Simulation summary

| Compound | System | Theory | Computed band gap [eV] | measured |
|---|---|---|---|---|
| layered perovskite strontium orthotitanate | biaxial ε∥ = +1%, (001) plane | r²SCANh | 3.17 | unstrained Sr2TiO4 (I4/mmm): band gap = 3.25 eV (powder, photoelectrochemical photocurrent spectrum) |